Simulation summary

Calculations on SiSn [P-6m2] (-1.6% biaxial strain in the (0001) plane) with DFT (LDA) yield a V/N of 25.5 Å³/atom.
In experiments on unstrained CaZn2Sb2 (P-3m1), the volume is 25.50 Å³/atom (diffraction). Calculations on CaZn2Sb2 [P-3m1, no. 164] (-1% equibiaxial strain in (0001)) with DFT-PBEsol yield a V/N of 24.4 Å³/atom.